{"formula": "MoCo9", "sg": "P-6m2", "case": "+0.8% biaxial strain in the (0001) plane", "xc": "DFT-PBEsol", "magnetic moment per atom [μB per atom]": 1.34}
{"formula": "Bi₂RuAlO₆", "sg": "P4/mmm, tetragonal", "xc": "DFT (r2SCAN)", "remark": "doubtful", "magnetic moment per atom [μB per atom]": 0.11}
{"formula": "FeTiO3", "sg": "R3c", "xc": "DFT-PBEsol", "magnetic moment per atom [μB per atom]": 0.00}
{"formula": "Sr2FeNiO6", "sg": "P4/mmm", "case": "+2.25% shear strain between [001] and [100]", "xc": "DFT-PBE", "remark": "doubtful", "magnetic moment per atom [μB per atom]": 0.38, "experiment": "unstrained SrFe0.5Ni0.5O3 (alloy, Pm-3m): saturation moment per atom = 0.36 μB (5 K, SQUID magnetometry)"}
{"formula": "V₂SSe₂", "sg": "P3̄m1, trigonal", "case": "external pressure of 4 GPa", "xc": "PBE+D3(BJ)", "magnetic moment per atom [μB per atom]": 0.00}
{"formula": "V₃Fe₃Co₂", "sg": "P4̄m2, tetragonal", "xc": "DFT-PBEsol", "magnetic moment per atom [μB per atom]": 1.03}
{"formula": "Mn2AlC2", "sg": "Cmmm", "case": "on the lattice of Mn2AlB2", "xc": "DFT-PBE", "magnetic moment per atom [μB per atom]": 0.59}
{"formula": "CrTiCN", "sg": "Cm, monoclinic", "case": "(001) plane strained biaxially by +0.75%", "xc": "r2SCAN+rVV10", "magnetic moment per atom [μB per atom]": 0.00}
{"formula": "CuGe₂Pb₃O₆", "sg": "P4mm, tetragonal", "xc": "rSCAN", "magnetic moment per atom [μB per atom]": 0.01}
{"formula": "triiron tetraoxide", "sg": "Fd3̄m, cubic", "case": "(110) plane strained biaxially by +0.8%", "xc": "DFT-PBEsol", "remark": "not the ground state", "magnetic moment per atom [μB per atom]": 0.86, "experiment": "unstrained Fe3O4 (magnetite, Fd-3m): saturation moment per atom = 0.586 μB (0 K)"}
{"formula": "NiPt", "sg": "P3m1, trigonal", "xc": "DFT-PBE", "magnetic moment per atom [μB per atom]": 0.49, "experiment": "NiPt (disordered, Fm-3m): saturation moment per atom = 0.25 μB (disordered, vibrating sample magnetometer)"}
{"formula": "La2FeAlO6", "sg": "P4/mmm", "xc": "DFT (LDA)", "remark": "doubtful", "magnetic moment per atom [μB per atom]": 0.25}
{"formula": "marcasite-type chromium diantimonide", "xc": "TPSS", "remark": "not the ground state", "magnetic moment per atom [μB per atom]": 0.67, "experiment": "CrSb2 (I4/mcm): saturation moment per atom = 0.4 μB (saturation moment)"}
{"formula": "TaNbMo₂Co₁₂", "sg": "P6̄m2, hexagonal", "xc": "LAK", "remark": "doubtful", "magnetic moment per atom [μB per atom]": 0.50}
{"formula": "L12 Pd₃Fe", "case": "(001) plane strained biaxially by -1.2%", "xc": "DFT-PBE", "magnetic moment per atom [μB per atom]": 1.06, "experiment": "unstrained Pd3Fe (Pm-3m): saturation moment per atom = 1.1 μB (magnetic induction)"}
{"formula": "cubic AlV₂O₄", "case": "Imma symmetry before relaxation", "xc": "DFT (LDA)", "remark": "not the ground state", "magnetic moment per atom [μB per atom]": 0.00}
{"formula": "orthorhombic perovskite lutetium cobalt oxide", "xc": "PBE+U", "magnetic moment per atom [μB per atom]": 0.00}
{"formula": "CoPd₃", "sg": "P4/mmm, tetragonal", "case": "external pressure of 8 GPa", "xc": "DFT-PBEsol", "magnetic moment per atom [μB per atom]": 0.71, "experiment": "CoPd3 (phase not stated) at ambient pressure: saturation moment per atom = 0.84 μB"}
{"formula": "MoWS4", "sg": "P21/c", "case": "at 5 GPa", "xc": "DFT-PBEsol", "magnetic moment per atom [μB per atom]": 0.00}
{"formula": "full-Heusler MnCo₂Ga", "xc": "LAK", "magnetic moment per atom [μB per atom]": 1.32, "experiment": "saturation moment per atom = 1.012 μB (L21 full Heusler (Cu2MnAl type), magnetometry)"}
{"formula": "CoNiSn₂", "sg": "Pmma, orthorhombic", "xc": "DFT (r2SCAN)", "magnetic moment per atom [μB per atom]": 0.27}
{"formula": "LuTbCr₄", "sg": "F4̄3m, cubic", "xc": "DFT-PBEsol", "magnetic moment per atom [μB per atom]": 1.14}
{"formula": "nickelous fluoride", "case": "2D sheet", "xc": "DFT-PBEsol", "magnetic moment per atom [μB per atom]": 0.67}
{"formula": "cesium manganese triiodide", "sg": "P6₃/mmc, hexagonal", "case": "(0001) plane strained biaxially by -2.4%", "xc": "DFT-PBE", "magnetic moment per atom [μB per atom]": 0.00}
{"formula": "O'3-NaNiO2", "sg": "C2/m", "case": "-1.2% biaxial strain in the (001) plane", "xc": "DFT-PBEsol", "magnetic moment per atom [μB per atom]": 0.25}
{"formula": "perovskite-type Mn4C", "sg": "Pm-3m", "xc": "DFT-PBEsol", "remark": "doubtful", "magnetic moment per atom [μB per atom]": 0.01}
{"formula": "Cu2CoSnSe4", "sg": "Fmm2", "case": "at 4.5 GPa", "xc": "HSEsol", "magnetic moment per atom [μB per atom]": 0.00}
{"formula": "VPtSe4", "sg": "C2/m", "xc": "RPBE", "magnetic moment per atom [μB per atom]": 0.21}
{"formula": "Co₃Au₃Sn₂", "sg": "R3̄m, rhombohedral", "xc": "DFT (LDA)", "magnetic moment per atom [μB per atom]": 0.38}
{"formula": "spinel MnIn₂O₄", "case": "(001) plane strained biaxially by +1.5%", "xc": "DFT (r2SCAN)", "magnetic moment per atom [μB per atom]": 0.00}
{"formula": "Co3NiSiGe", "sg": "P3m1", "xc": "DFT-PBE", "magnetic moment per atom [μB per atom]": 0.14}
{"formula": "EuFe₂PAs", "sg": "I4mm, tetragonal", "case": "-2.4% strain applied along the [100] axis", "xc": "DFT-PBE", "magnetic moment per atom [μB per atom]": 1.36}